Computed values

crystal & space group & lab value & functional & cell volume per atom [Å³/atom] \\
\hline
TmMgGa & P-62m & volume 21.75 Å³/atom (diffraction) & r²SCAN & 21.6 \\